## Cs3Ta2NbO9 (space group P-3m1)
SevenNet-l3i5 (machine-learned potential) results
elastic modulus C44: 116.6 GPa

## K2NaAsCl6 (space group Fm-3m)
r²SCAN+D3(BJ) results
effective mass of electrons: 0.55 m0

## Pt2GeSi (space group P21/m)
PBEsol results
cell volume per atom: 16 Å³ per atom

## ZrTi3Si3Ge (space group Pm), (010)-plane biaxial strain: +0.75%
PET-OMAD-S (machine-learned potential) results
total energy per atom referenced to zero strain: 1.361 meV atom⁻¹
avg. in-plane stress (+ = tension): 1.854 GPa

## ZrSnSe4 (space group P-4m2)
LDA results
remark: doubtful: it includes the strain energy of another functional's geometry
enthalpy of formation: -0.6 eV per atom

## HAlO2, sheet
PBE results
E_vac − E_VBM: 5.7 eV

## Mg2CdSnS4 (space group Pmm2)
rev-vdW-DF2 results
enthalpy of formation: -0.7 eV per atom

## cubic SrTiO3 (space group Pm-3m)
PBE+U results
cell volume per atom: 12 Å³ per atom
lab value: volume 11.91 Å³/atom (diffraction)

## CrCl3, sheet
MS2 results
electron affinity (EA): 4.3 eV

## Ge3N4 (space group I-43d)
PBE results
arithmetic mean of the Voigt and Reuss shear moduli: 100.2 GPa
VRH-averaged elastic modulus E: 253.4 GPa
elastic modulus C11: 255.3 GPa
elastic modulus C12: 140.7 GPa
elastic modulus C44: 145.7 GPa
lab value: Ge3N4 (Fd-3m): shear modulus 188 GPa (laser ultrasonics)

## Au2Ag3In5Sn2 (space group Cm), (001)-plane biaxial strain: -1%
PBEsol results
d_max from Sn to its first coordination shell: 3.545 Å

## HfSnGe4Si2O16 (space group C2/m)
mBJ results
effective mass of electrons: 0.38 m0

## L10 AuCu
LDA results
remark: doubtful
average Fermi velocity: 11.07 10⁵ m/s

## ScB5N6 (space group P-62m)
rev-vdW-DF2 results
calculated energy gap: 2.3 eV

## Na2PdO6 (space group R-3)
LAK results
cell volume per atom: 11 Å³ per atom

## ordered In0.75Al0.25P (space group R3m)
GFN1-xTB (tight binding) results
cell volume per atom: 25 Å³ per atom